Calculated properties

Task: estimate the DFT-PBE result for RuAg in P-6m2, no. 187 (remark: doubtful).
Answer: net magnetic moment 0.49 μB per atom

Q: What does DFT-PBE give for YH$_{2}$F in P4/mmm, no. 123?
A: The volume is 19.8 Å³ per atom.

Task: estimate the DFT-r2SCAN result for ZrNiSi$_{2}$ in Pmc2$_{1}$, no. 26 (+1.5% (100) biaxial strain).
Answer: longest distance from Zr to its first shell of neighbours 3.136 Å and strain normal to the (100) plane -1.508 %

Task: estimate the B3LYP result for ScAlN2 in P4/mmm (-2% uniaxial strain along [100]).
Answer: calculated band gap 2.16 eV

Task: estimate the GW (G0W0 from PBE) result for h-BN in P63/mmc (-4.5% biaxial strain in the (0001) plane).
Answer: calculated smallest direct gap 5.622 eV
Measurements on BN (hexagonal (layered), P63/mmc) find a smallest direct gap of 6.42 eV (film, 300 K, photocurrent excitation spectroscopy).

Task: estimate the DFT-PBE result for rhombohedral Mn2AlNbS6 in R3, No. 146.
Answer: density 3.867 g/cm³, mean distance to the nearest neighbour 2.408 Å, lattice constant a 5.982 Å, lattice constant c 17.55 Å and mean distance from the Mn site to its first shell of neighbours 2.476 Å

Q: What does SevenNet-l3i5+D3(BJ) (machine-learned potential) give for Cs$_{2}$AgGaCl$_{6}$ in P-3m1, no. 164 (uniaxially strained by +0.8% along [0001]) (remark: without LO-TO splitting)?
A: The highest zone-center phonon frequency is 257 cm⁻¹.

Task: estimate the DFT (LDA) result for Zr$_{6}$MnTe$_{2}$ in P-62m, no. 189.
Answer: density of states within about 0.2 eV of the Fermi level 0.835 states/eV per atom, spin polarisation near the Fermi level -15.65 % and largest spin moment on one atom 1.618 μB

Q: What does DFT-PBE give for Sn$_{2}$Zn$_{3}$SeTe$_{4}$ in Cm, no. 8 (remark: doubtful: the gap is so narrow that the bands may be inverted)?
A: The mean electron effective mass is 0.33 electron masses.

Q: What does SevenNet-l3i5 (machine-learned potential) give for HgGeO3 in R32?
A: The elastic constant C44 is 26.52 GPa, the Poisson's ratio (Hill average) is 0.418, the longitudinal speed of sound in a polycrystal is 4.460 km/s, the transverse speed of sound in a polycrystal is 1.676 km/s and the elastic Debye temperature is 245.7 K.

Q: What does DFT-PBE give for a two-dimensional crystal of FeTe (keeping the FeSe lattice)?
A: The mean distance to the nearest neighbour is 2.581 Å, the height between the outermost atoms is 3.621 Å and the mean distance from the Te site to its 4 nearest neighbours is 2.581 Å.

Task: estimate the DFT-PBEsol result for Al$_{4}$P$_{3}$As in R3m, no. 160 (uniaxially strained by -0.5% along [11-20]).
Answer: lattice constant c 76.59 Å, density 2.725 g/cm³, mean distance to the nearest neighbour 2.377 Å, shortest distance from Al to its first shell of neighbours 2.368 Å, longest distance from Al to its first shell of neighbours 2.453 Å and mean transverse strain 0.131 %

Task: estimate the PET-OMat-S+D3(BJ) (machine-learned potential) result for SnPtS$_{4}$ in P3m1, no. 156 (uniaxially strained by -1.6% along [11-20]).
Answer: volume 20.1 Å³ per atom

Q: What does DFT-PBEsol give for Cu$_{4}$OS in P-43m, no. 215 (uniaxially strained by -2% along [111]) (remark: without LO-TO splitting)?
A: The highest zone-center phonon frequency is 607 cm⁻¹.

Task: estimate the DFT-PBEsol result for a two-dimensional crystal of GeSnI$_{4}$ (biaxial strain ε$_{∥}$ = +0.75%).
Answer: calculated band gap 1.77 eV

Task: estimate the DFT-PBE result for InGaP2 in P3m1 (-0.8% biaxial strain in the (0001) plane).
Answer: lowest optical phonon at the zone centre (negative if imaginary) 61.81 cm⁻¹

Q: What does Stillinger-Weber (force field) give for CdZnS$_{2}$ in P-4m2, no. 115?
A: The volume is 22.2 Å³ per atom.

Task: estimate the PET-OMAD-S (machine-learned potential) result for Ti3SiS8 in R-3m.
Answer: shear modulus (Hill average) 31.34 GPa, Young's modulus (Hill average) 78.30 GPa, elastic constant C11 95.68 GPa, elastic constant C12 27.48 GPa, elastic constant C13 26.60 GPa and elastic constant C33 116.9 GPa

Q: What does vdW-DF2 give for MgZn$_{3}$O$_{4}$ in P-43m, no. 215 (remark: doubtful: it includes the strain energy of another functional's geometry)?
A: The formation energy is -2.11 eV per atom.

Q: What does PBE+D3(BJ) give for Ga$_{2}$SeS in P-3m1, no. 164?
A: The formation energy is -0.63 eV per atom.

Q: What does mBJ give for Cd$_{2}$Mg$_{6}$S$_{5}$Se$_{3}$ in P3m1, no. 156?
A: The mean electron effective mass is 0.38 electron masses.

Q: What does DFT-PBEsol give for Cs2NaYF6 in Fm-3m (remark: doubtful)?
A: The hole mass (harmonic mean over directions) is 5.933 m_e.

Q: What does PET-OMat-S (machine-learned potential) give for Ba$_{3}$SiSe in P3m1, no. 156?
A: The formation energy is -0.76 eV per atom.

Task: estimate the GFN1-xTB (tight binding) result for Cu7Ni in Fm-3m (remark: without LO-TO splitting).
Answer: highest zone-center phonon frequency 160 cm⁻¹

Q: What does DFT-PBE give for MgFeF$_{4}$ in Cmmm, no. 65?
A: The bulk modulus is 89 GPa.

Task: estimate the DFT-r2SCAN result for stannite Cu$_{2}$CdSnSe$_{4}$ in I-42m, no. 121.
Answer: volume 24.6 Å³ per atom
Experiment gives it a volume of 24.26 Å³/atom (diffraction).

Q: What does rSCAN give for WS$_{2}$ in P6$_{3}$/mmc, no. 194?
A: The calculated smallest direct gap is 1.910 eV.
Experimentally, WS2 (P63/mmc) has a smallest direct gap of 1.97 eV (roughly, as the A exciton's energy, at an unstated temperature, by spectroscopic ellipsometry, on exfoliated multilayer flakes).

Task: estimate the DFT (LDA) result for Pt$_{2}$Ga in P-62m, no. 189.
Answer: formation energy -0.48 eV per atom

Task: estimate the HSE03 result for wolframite InTaO$_{4}$ in P2/c, no. 13.
Answer: calculated smallest direct gap 5.068 eV

Q: What does PET-MAD-S 1.6 (machine-learned potential) give for MgIn2S4 in Fd-3m?
A: The volume is 22.5 Å³ per atom.
As measured, it has a volume of 21.80 Å³/atom (diffraction).

Q: What does HSE06@PBE give for NaNO$_{2}$ in Imm2, no. 44 (uniaxially strained by -0.8% along [001])?
A: The calculated smallest direct gap is 4.599 eV.
When unstrained NaNO2 (Imm2) is measured, the optical gap is 3.14 eV (single crystal, 298 K, approximate, optical absorption edge).

Q: What does DFT-PBEsol give for TiO$_{2}$-B?
A: The lattice constant a is 12.17 Å, the lattice constant b is 3.733 Å, the lattice constant c is 6.535 Å, the density is 3.737 g/cm³, the mean distance to the nearest neighbour is 1.851 Å and the β of the conventional cell is 107.0 °.
In experiments on it, a = 12.179, b = 3.741, c = 6.525 Å (powder, diffraction, on the paper's own axes) and the density is 3.73 g/cm³ (TiO2(B), monoclinic).